Computed values

Task: estimate the HSE06+D3 result for Ba2 Bi1 In1 S5 (No. 36).
Answer: calculated band gap 2.3 eV
In experiments on it, the band gap is 1.55 eV (UV-vis-NIR optical absorption).

Q: What does PET-OMATPES (a learned potential that was trained on r²SCAN), at its own relaxed structure and not DFT's give for monoclinic zinc tungstate?
A: The energy of formation is -2.1 eV/atom.
Experiment gives it a formation enthalpy of -293 kcal/mol (298 K).

Task: estimate the B3LYP result for erbium chloride (No. 12) (remark: it relaxed far from the starting structure).
Answer: volume 45 Å³/atom

Task: estimate the HISS result for spinel cadmium chromium sulfide (with r2SCAN cell and atomic positions).
Answer: calculated band gap 2.5 eV
As measured, CdCr2S4 (Fd-3m) has an optical gap of 1.6 eV (spinel, 298 K).

Task: estimate the r²SCAN+D4 result for Al1 Zr3 (No. 221).
Answer: bulk modulus 103 GPa

Task: estimate the r2SCAN result for Ga4 S7 Sn1 (No. 7).
Answer: lattice constant a 7.312 Å, lattice constant b 6.415 Å and lattice constant c 12.522 Å
As measured, it has a = 7.269, b = 6.361, c = 12.408 Å (293 K, X-ray diffraction, on the paper's own axes).

Q: What does r²SCAN0 give for Ho1 Ir1 (No. 221) (remark: 4f moments left out)?
A: The spin moment of Ir is 0.47 μB.

Q: What does r2SCAN give for yttrium tetraboride (No. 127)?
A: The cohesive energy is 6.42 eV per atom.

Task: estimate the HSE06 result for cubic barium fluoride.
Answer: energy of formation -4.0 eV/atom
When it is measured, the formation enthalpy is -1207.1 kJ/mol (298 K).

Task: estimate the vdW-DF3-opt2 result for B3 Cd4 Gd1 O10 (No. 8).
Answer: spin moment of Gd 6.78 μB

Q: What does AM05 give for Ag2 Cs2 S4 Ti1 (No. 132)?
A: The volume is 27 Å³/atom.
Experimentally, Ag2 Cs2 S4 Ti1 (P42/mcm) has a volume of 27.35 Å³/atom (153 K, diffraction).

Q: What does vdW-DF2 give for Gd1 Rh2 (No. 227)?
A: The spin moment of Gd is 6.97 μB.

Q: What does B3LYP give for Ti3SiC2 (P63/mmc)?
A: The Debye temperature is 802 K.
When Ti3SiC2 (P63/mmc) is measured, the Debye temperature is 608 K (312 MAX phase, diffraction).

Task: estimate the RPBE result for ErPdBi (F-43m).
Answer: volume 26 Å³/atom

Task: estimate the r²SCAN with its own U and V result for ilmenite-type nickel titanate (r2SCAN+U relaxed structure).
Answer: spin moment of Ni 1.76 μB
In experiments on NiTiO3 (R-3), the ordered moment is 2.2 μB (trigonal, for Ni, 4.2 K).

Task: estimate the BLYP result for MoPt2-type VPt2.
Answer: energy of formation -0.5 eV/atom
In experiments on it, the formation enthalpy is -111.6 kJ/mol, or -0.3856 eV/atom (direct synthesis calorimetry at 1473 K).

Task: estimate the RPBE result for GdFeO3-type YTiO3.
Answer: isotropic shear modulus 72.4 GPa, isotropic Young's modulus 190 GPa, isotropic Poisson's ratio 0.312, elastic constant C11 286 GPa, elastic constant C12 129 GPa and elastic constant C13 136 GPa

Q: What does HSEsol give for full-Heusler Ni2HfSn (No. 225)?
A: The energy of formation is -0.6 eV/atom.

Q: What does HSEsol give for strontium zirconate (No. 62)?
A: The volume is 13 Å³/atom.
In the lab, it shows a volume of 13.79 Å³/atom (diffraction).

Q: What does PBE give for wolframite-type iron tungstate?
A: The lattice constant a is 4.724 Å, the lattice constant b is 5.735 Å, the lattice constant c is 4.978 Å and the cell angle β is 89.30 degrees.
As measured, it has a = 4.742, b = 5.716, c = 4.971 Å (single crystal, 300 K, single-crystal XRD, on the paper's own axes).

Q: What does PBEsol, Reuss's bound at 300 K, on the crystal relaxed again in that give for ZB gallium arsenide?
A: The bulk modulus is 68 GPa.
Experiment gives GaAs (F-43m) a bulk modulus of 75.4 GPa (zincblende).

Task: estimate the optB88-vdW result for Pd2HfIn (Fm-3m).
Answer: energy of formation -0.7 eV/atom

Task: estimate the PBEsol result for C1b MnNiSb.
Answer: longitudinal speed of sound 5.06 km/s, transverse speed of sound 2.64 km/s and Debye temperature 346 K
In experiments on it, the Debye temperature is 312 K (bulk value, inelastic neutron scattering).

Q: What does SCAN give for PdPb2 (I4/mcm)?
A: The lattice constant a is 6.888 Å and the lattice constant c is 5.904 Å.
As measured, it has a = 6.84, c = 5.82 Å (CuAl2 type (C16)).